Computed values

| crystal | space group | case | method | remark | result | measured |
|---|---|---|---|---|---|---|
| BrHfS | Pmmn, No. 59 | - | r2SCAN+rVV10 | - | lowest plasma energy E$_{p}$ over electric-field directions 0.59 eV; principal plasma energy ratio ħω_p,mid/ħω_p,max 0.59; solar-weighted absorptance of a planar surface 56 %; visible light transmittance of a film 10 nm thick 92 %; −Re(ε)/Im(ε) at a wavelength of 633 nm 0.00; reflectance at 633 nm 39 % | - |
| zinc-blende BePo | F-43m | - | r2SCAN | - | static ε$_{r}$ 10 | - |
| N$_{2}$Y$_{2}$Zr | Immm, No. 71 | - | r2SCAN | - | bulk modulus K 132 GPa | - |
| N$_{4}$Ta$_{3}$Ti | Pm$\bar{3}$m, No. 221 | - | r2SCAN | - | spin polarization of the current (negative for minority spin) 0.00 %; ħω_p (minimum over directions) 10.20 eV; max. eigenvalue of the ω$_{p}$ tensor 10.20 eV; ρ × λ 4.8 10⁻¹⁶ Ω m²; best-axis resistivity scaling figure of merit ρ$_{0}$ × λ 4.8 10⁻¹⁶ Ω m²; ρλ figure of merit along the least favorable axis 4.8 10⁻¹⁶ Ω m² | - |
| (010) LiO$_{3}$Sb surface | Pnna, No. 52 | - | r2SCAN | - | specific surface energy 1.3 J m⁻² | - |
| Sc3AsS2 | Immm | - | r2SCAN | - | volumetric mass density 4.07 g/cm3; energy relative to the most stable decomposition products 7 meV/atom; cohesion energy 5.43 eV per atom; DOS at the Fermi level 0.46 per eV per atom | - |
| K$_{3}$O$_{8}$Ta | I$\bar{4}$2m, No. 121 | - | a calculation of effective masses (r2SCAN on HSE06's structure, without spin-orbit coupling) | - | energy separation between the highest and second-highest valence bands at the VBM k-point 0.26 eV | - |
| CrPd$_{2}$Se$_{4}$ | C2/m, No. 12 | - | r2SCAN | - | total magnetic moment per atom 0.0 μB/atom | - |
| Bi$_{2}$Pd$_{6}$Sn | I4mm, No. 107 | - | r2SCAN+rVV10 | - | width of the energy window where the principal components of Re ε differ in sign 0.00 eV; C* 4; CIE 1976 lightness (L*) 85; CIELAB a* 0.00; CIELAB b* 4; lowest plasma energy E$_{p}$ over electric-field directions 2.90 eV | - |
| (201) AuHf surface | P4/mmm, No. 123 | - | r2SCAN | - | specific surface energy 1.7 J m⁻² | - |
| CTi$_{2}$ | R$\bar{3}$m, No. 166 | - | r2SCAN | - | E$_{form}$ -0.7 eV per atom | - |
| Bi4(P2Se6)3 | P21/c | - | a photodiode's simulation (drift-diffusion, with HSE06's gap and AMSET on r2SCAN's bands) | - | photodiode 3 dB bandwidth 0.84 GHz; bandwidth × quantum efficiency 0.64 GHz; J$_{sat}$ 568.1 A/cm² | - |
| Ge$_{2}$MoO$_{5}$ | P2$_{1}$/c, No. 14 | - | HSE06 | - | computed min. direct gap 2.50 eV | - |
| CaSnN2 | Pna21 | - | at 0 K, r2SCAN | - | maximum clamped Pockels coefficient r^S 1.21 pm/V; maximum ratio of clamped n³r to the dielectric constant in the field direction 1.36 pm/V; maximum clamped electro-optic figure of merit n³r 15.9 pm/V | - |
| Ba$_{5}$Bi$_{3}$O | Pnma, No. 62 | - | r2SCAN+rVV10 | - | volumetric mass density 6.16 g/cm3; energy relative to the most stable decomposition products 55 meV/atom; cohesion energy 3.94 eV per atom; DOS at the Fermi level 0.79 per eV per atom | - |
| chalcopyrite CuGaTe$_{2}$ | - | temperature: 300 | Boltzmann equation in r2SCAN | - | average lattice thermal conductivity at 300 K (r2SCAN) 11.8 W/m-K; lattice thermal conductivity along the least conductive direction at 300 K (BTE, r2SCAN) 11.74 W/m-K; ratio of maximum to minimum directional lattice thermal conductivity at 300 K from the Boltzmann transport equation with the r2SCAN functional 1.00; mean relative phonon linewidth at 300 K (BTE, r2SCAN) 1.01 %; wave-like tunneling fraction of the lattice thermal conductivity at 300 K from the Boltzmann transport equation with r2SCAN 1.30 % | thermal conductivity 8 W/(m K) (polycrystal, 295 K, laser flash with Dulong-Petit heat capacity) |
| BaCu$_{2}$O$_{2}$ | I4$_{1}$/amd, No. 141 | - | r2SCAN+U+rVV10 | - | bulk modulus K 80 GPa | - |
| Sn$_{5}$Te$_{6}$ | C2/m, No. 12 | temperature: 300 | Boltzmann equation in PET-MAD, on a structure that the potential relaxed and DFT didn't | - | average fractional linewidth Γ/ω at T = 300 K from the phonon BTE with an ML potential 3.23 %; 4-phonon scattering normalised by total scattering for heat-transporting modes at 300 K (phonon Boltzmann equation, MLFF) 12.2 %; thermal-conductivity-weighted median phonon mean free path at 300 K from the BTE with a machine-learning interatomic potential 13.4 nm | - |
| monoclinic InNbO$_{4}$ | - | - | r2SCAN | - | max. principal κ$_{L}$ (300 K, BTE, r2SCAN) 12.34 W/m-K | - |
| La$_{4}$P$_{3}$Se | Cmmm, No. 65 | - | r2SCAN+rVV10 | - | computed energy gap 0.0 eV | - |
| hexagonal Al$_{2}$CaO$_{4}$ | - | temperature: 600 | Boltzmann equation in r2SCAN | - | average lattice thermal conductivity at 600 K (r2SCAN) 1.87 W/m-K; lattice thermal conductivity along the least conductive direction at 600 K (BTE, r2SCAN) 1.85 W/m-K; ratio of maximum to minimum directional lattice thermal conductivity at 600 K from the Boltzmann transport equation with the r2SCAN functional 1.03; mean relative phonon linewidth at 600 K (BTE, r2SCAN) 4.94 %; wave-like tunneling fraction of the lattice thermal conductivity at 600 K from the Boltzmann transport equation with r2SCAN 60.34 % | - |
| Ra2DyNbO6 | Fm-3m | - | HSE06 with spin-orbit coupling where it matters, over all directions | without spin-orbit coupling | effective mass of electrons 0.71 mₑ | - |
| MoSc$_{2}$ | P4/nmm, No. 129 | wavelength: 633, thickness: 10 | PBEsol | - | CIELAB b* 3; C* 3; solar-weighted absorptance of a planar surface 39 %; visible light transmittance of a film 10 nm thick 23 %; width of the energy window where the principal components of Re ε differ in sign 0.00 eV; difference in reflectivity between polarization directions at a wavelength of 633 nm 7 points | - |
| S$_{5}$SbSc$_{6}$ | C2/m, No. 12 | - | the bands' velocities (r2SCAN, with PBEsol's spin-orbit correction) | - | plasma energy ħω_p (r2SCAN) 3.69 eV | - |